With DFT (r2SCAN), we obtain for cubic RhZn₇ [Fm3̄m] a volumetric mass density of 8.49 g/cm^3, a formation energy with respect to competing phases of 45 meV atom⁻¹, an E_coh of 2.15 eV/atom and a N(EF) of 0.31 per eV per atom.
With hybrid DFT (HSE06), we obtain for rhombohedral Bi₂Se₄Sn [R3̄m] a computed band gap Eg of 0.74 eV.
Calculations on As2TeSe2 [C2/m] with diffusion Monte Carlo on cohesion (with LDA's fixed nodes, against r2SCAN) yield a DMC correction to E_coh of -0.06 eV/atom.
Calculations on cubic BeTi (211) [Pm3̄m] with DFT (r2SCAN) yield an E_surf of 2.75 J m-2.
Calculations on tetragonal CoFe₃ [P4/mmm] with r2SCAN, at 300 K with vibrations yield a mean atomic volume at T = 300 K (r²SCAN, lattice vibrations included) of 11.59 A^3/atom.
With r2SCAN+rVV10, we obtain for orthorhombic SScTe [Cmcm] a shear elastic modulus of 26 GPa and an E-modulus of 67 GPa.
Calculations on Mn6FeCo [P4/mmm] with DFT (r2SCAN) yield a shear elastic modulus of 78 GPa and an E-modulus of 191 GPa.
Calculations on orthorhombic Mn₃S₄Se₂ [Pbca] with hybrid DFT (HSE06) yield an enthalpy of formation of -0.73 eV/atom.
With DFT (r2SCAN), we obtain for monoclinic Pd₅Se₂ [C2/c] an average volume per atom of 16.4 A^3/atom.
Calculations on rhombohedral B₂GeO₆Sr [R3̄] with DFT (r2SCAN) yield a bulk modulus of 132 GPa.
With DFT (r2SCAN), we obtain for tetragonal AsBiIn₂ [I4̄2d] an enthalpy of formation of -0.22 eV/atom.
With DFT (r2SCAN), we obtain for orthorhombic CdSSe₄Zn₄ [Imm2] a net magnetization of 0.00 μB per atom.
Calculations on Sr2CaTi3O9 [P4/mmm] with DFT (r2SCAN) yield a volumetric mass density of 4.74 g/cm^3, a formation energy with respect to competing phases of 23 meV atom⁻¹ and an E_coh of 6.44 eV/atom.
With DFT (r2SCAN), we obtain for cubic LaO₃Ti an average volume per atom of 12.2 A^3/atom. As measured, LaO3Ti (Pm-3m) has a volume of 12.05 Å³/atom (diffraction).
With DD-r2SCANH with spin-orbit coupling, we obtain for monoclinic Li₃PaS₄ [P2/c] a difference between the lowest direct and fundamental band gaps (E_dir − Eg) in DD-r2SCANH of 0.03 eV.
Calculations on orthorhombic As₃CaRh₅ [Cmcm] with DFT (r2SCAN) yield a bulk modulus of 156 GPa.